Calculated properties

* Sb$_4$Se$_2$STe$_3$ (Cm), +4.5% (010) biaxial strain: PET-MAD-S 1.6 (machine-learned potential) (remark: doubtful: it relaxed to a cell whose proportions differ from the given one's by over 8%) cell volume per atom 33 Å³ per atom
* TiWSn$_4$ (Fdd2), +1.5% (001) biaxial strain: DFT (PBEsol) cell volume per atom 21 Å³ per atom
* FeNbO$_4$ (Cmmm), -2% (001) biaxial strain: DFT (PBEsol) (remark: not the ground state) cell volume per atom 11 Å³ per atom; vs experiment: unstrained FeNbO4 (P2/c): volume 10.82 Å³/atom (diffraction)
* β-GaS (P63/mmc): PBE+D3(BJ) cell volume per atom 22 Å³ per atom; vs experiment: volume 21.57 Å³/atom (diffraction)
* zinc-blende GaP (F-43m): r2SCAN meta-GGA cell volume per atom 21 Å³ per atom; vs experiment: volume 20.24 Å³/atom (diffraction)
* In$_2$Ga$_3$AlN$_6$ (Cm), -1.5% (001) biaxial strain: DFT (PBEsol) cell volume per atom 12 Å³ per atom
* AuBiSbCl (R3m), under an applied pressure of 1 GPa: DFT-LDA cell volume per atom 30 Å³ per atom
* rock-salt VN (Fm$\bar{3}$m): DFT (PBE) cell volume per atom 9 Å³ per atom; vs experiment: volume 8.82 Å³/atom (293 K, diffraction)